Within WC, Ni3Cu3Sn2 (space group R3m) (at 3 GPa) is found to have a V/N of 13.1 Å^3/atom.
CuPt-ordered Ga0.5Al0.5As (space group R3m) was studied in GGA-PBE (remark: doubtful: it includes the strain energy of another functional's geometry), where its formation energy from the elements equals -0.41 eV per atom.
Within PBE+D3(BJ), ordered W0.75Mo0.25S2 (space group P-6m2) is found to have a V/N of 17.4 Å^3/atom.
ordered SnSi1.5Ge0.5Sb4 (space group Pm) was studied in GGA-PBEsol, where its D(E) averaged from about 0.4 eV below to about 0.4 eV above EF equals 0.355 states/eV per atom.
Within r²SCAN, inverse Heusler Mn2RuSi (space group F-43m) is found to have a net spin moment of 1.91 μ_B/atom.
Li2IrO3 (space group C2/m) (+3% uniaxial strain along [001], other dimensions held) was studied in HSE06@PBE, where its highest spin moment of any atom equals 0.559 μB. Experiment gives Li2IrO3 (Fddd) an ordered moment of 0.47 μB (for Ir, for a moment that rotates on an ellipse, at 5.6 K, by neutron diffraction, on a powder).
Within GGA-PBEsol, Sr3Ga (space group Fm-3m) is found to have a compression modulus of 18 GPa.
SrTiO3 (space group P63/mmc) was studied in r²SCAN, where its cell parameter a equals 5.576 Å, its c equals 13.74 Å, its ρ_calc equals 4.940 g cm⁻³, its average nearest-neighbor distance equals 2.084 Å, its min. Sr–1NN distance equals 2.644 Å and its maximum distance from Sr to its first-shell neighbors equals 2.804 Å. In the lab, SrTiO3 (phase not stated) shows a density of 5110 kg/m³ (single crystal, cubic m3m).
lead zirconium oxide (PbZrO3) (space group Pm-3m) (in the PbTiO3 lattice) was studied in HSE03, where its theoretical smallest direct gap equals 3.236 eV.
PdNiGeSi (space group Pmn21) ((100) in-plane biaxial strain of +1%, no out-of-plane cell relaxation) was studied in GGA-PBE, where its D(E) averaged from about 0.2 eV below to about 0.2 eV above EF equals 0.332 states/eV per atom, its strain energy equals 2.585 meV atom⁻¹ and its mean in-plane stress σ∥ (positive = tensile) equals 2.850 GPa.
LiZn (space group Pm-3m) was studied in PET-OMat-S (machine-learned potential), where its V/N equals 14.7 Å^3/atom. Experiment gives LiZn (Fd-3m) a volume of 15.14 Å³/atom (diffraction).
Within GGA-PBE, W2CoNi (space group Pmmm) (+2.25% (001) biaxial strain) is found to have a theoretical energy band gap of 0.00 eV.
YInSc2Al2N6 (space group C2) was studied in GGA-PBE, where its min. In–1NN distance equals 2.263 Å and its maximum distance from In to its first-shell neighbors equals 2.388 Å.
A sheet of MoSe2 (-1% biaxial strain in its plane) was studied in LAK, where its ionization energy equals 5.50 eV.
CsPbClBr2 (space group P4/mmm) was studied in MACE-MPA-0+D3(BJ) (machine-learned potential), where its compression modulus equals 22 GPa.
ordered Ba0.5Sr0.5ZrO3 (space group Imm2) (at 8 GPa) was studied in GGA-PBEsol, where its electron band mass equals 0.64 m_0.
InAl2N3 (space group Immm) was studied in GGA-PBE (remark: doubtful), where its directionally averaged hole effective mass (harmonic mean) equals 0.706 m_0.
Cs2SnF6 (space group Fm-3m) was studied in GGA-PBEsol (remark: without LO-TO splitting), where its highest phonon wavenumber at q = 0 (without LO–TO splitting) equals 540 cm⁻¹.
A sheet of ZnAl2Se4 was studied in HSE06@PBE, where its E_vac − E_CBM equals 3.16 eV.
Within HSE06@PBE, orthorhombic MgSiN2 (space group Pna21) (+2% biaxial strain in the (010) plane) is found to have a theoretical smallest direct gap of 5.645 eV. In experiments on MgSiN2 (Pna21), the smallest direct gap is 6.35 eV (film, optical transmittance).
A sheet of ordered InTe0.25Se0.625S0.125 was studied in PBE+rVV10L, where its ionization energy equals 5.78 eV.
Within PET-OMat-S (machine-learned potential), BaZrAl6 (space group P4/mmm) (remark: without LO-TO splitting) is found to have a highest phonon wavenumber at q = 0 (without LO–TO splitting) of 265 cm⁻¹.
Within MACE-MPA-0+D3(BJ) (machine-learned potential), WMoS2Se2 (space group Pm) (-1.5% biaxial strain in the (001) plane) is found to have a V/N of 18.5 Å^3/atom.
GaAl2N3 (space group P3m1) (+3% uniaxial strain along [0001], other dimensions held) was studied in r²SCAN+D3(BJ) (remark: doubtful), where its directionally averaged hole effective mass (harmonic mean) equals 0.569 m_0.
Within MACE-MPA-0 (machine-learned potential), HfMo (space group P-6m2) (remark: doubtful: it relaxed to a cell whose proportions differ from the given one's by over 8%) is found to have a V/N of 18.6 Å^3/atom.
Within GGA-PBEsol, ordered Cd0.5Zn0.5WO4 (space group P2) is found to have a compression modulus of 139 GPa.
Within GGA-PBEsol, Ge4S5TeSe2 (space group Cm) is found to have a D(E) averaged from about 0.4 eV below to about 0.4 eV above EF of 0.315 states/eV per atom.
Ru2Pt (space group P63/mmc) was studied in r²SCAN, where its D(E) averaged from about 0.2 eV below to about 0.2 eV above EF equals 1.109 states/eV per atom.
Within MACE-MPA-0 (machine-learned potential), Fe6CoPt (space group P4/mmm) (uniaxial ε_[110] = -3%, ε⊥ = 0) is found to have a strain energy of 9.800 meV atom⁻¹ and a σ (uniaxial, tension positive) of -8.690 GPa.
Within GGA-PBEsol, BiSbO4 (space group Cmmm) (at 4 GPa) is found to have a lowest optical phonon frequency at Γ (imaginary shown as negative) of 22.41 cm⁻¹.
Within HSE06, In2GeSiO7 (space group Cm) is found to have a theoretical smallest direct gap of 4.335 eV.
CoPt (space group Pm-3m) was studied in GGA-PBE, where its V/N equals 13.7 Å^3/atom. As measured, CoPt (P4/mmm) has a volume of 13.34 Å³/atom (diffraction).